Simulation summary

According to DFT-PBE, ordered Si₁.₅Ge₀.₅C(100) [I4̄m2] (8.1 Å film) has an electronic DOS in a window of about ±0.2 eV centered on the Fermi energy of 0.184 states/eV per atom.
At the DFT-PBE level, orthorhombic MnP(001) (5.8 Å film) shows an electronic DOS in a window of about ±0.2 eV centered on the Fermi energy of 0.805 states/eV per atom, a spin polarization around the Fermi energy of -36.26 % and a highest spin moment of any atom of 2.333 μ_B.
According to r²SCAN+D3(BJ), rock-salt TaC(110) (7.8 Å film) (remark: doubtful: the k-mesh, or the interpolation on it, may be too coarse) has an electronic DOS in a window of about ±0.2 eV centered on the Fermi energy of 0.388 states/eV per atom.
At the DFT (LDA) level, rock-salt ZrC [Fm-3m] shows an electronic DOS in a window of about ±0.2 eV centered on the Fermi energy of 0.153 states/eV per atom and a mean magnitude of the group velocity on the Fermi surface of 5.608 10⁵ m/s.
According to DFT-r2SCAN, hexagonal NiS(101̄0) (11.9 Å film) has an electronic DOS in a window of about ±0.2 eV centered on the Fermi energy of 0.661 states/eV per atom.
According to DFT-r2SCAN, CaF2-type NiSi₂(111) (9.4 Å film) has an electronic DOS in a window of about ±0.2 eV centered on the Fermi energy of 0.320 states/eV per atom.
At the WC level, ZnGePAs [R3m] shows an electronic DOS in a window of about ±0.2 eV centered on the Fermi energy of 0.231 states/eV per atom and a mean magnitude of the group velocity on the Fermi surface of 4.303 10⁵ m/s.
At the optB86b-vdW level, a (001) film of Cd (about 11 Å thick, with Zn for the outermost Cd) shows an electronic DOS in a window of about ±0.2 eV centered on the Fermi energy of 0.455 states/eV per atom.
According to DFT-PBEsol, IrTiO₄ [Cmmm] has an electronic DOS in a window of about ±0.2 eV centered on the Fermi energy of 0.369 states/eV per atom.
At the LDA+SOC level, TaSnS3Se [Pm] shows an electronic DOS in a window of about ±0.2 eV centered on the Fermi energy of 0.399 states/eV per atom.
At the DFT (LDA) level, CdI2-type FeBr₂ shows an electronic DOS in a window of about ±0.2 eV centered on the Fermi energy of 1.274 states/eV per atom, a mean magnitude of the group velocity on the Fermi surface of 0.808 10⁵ m/s, a spin polarization around the Fermi energy of -100 % and a highest spin moment of any atom of 3.327 μ_B. When FeBr2 (P-3m1) is measured, the ordered moment is 3.9 μB (for Fe).
At the DFT-PBEsol level, ZnHg₂Be(001) [P2₁] (6.3 Å film) shows an electronic DOS in a window of about ±0.2 eV centered on the Fermi energy of 0.476 states/eV per atom.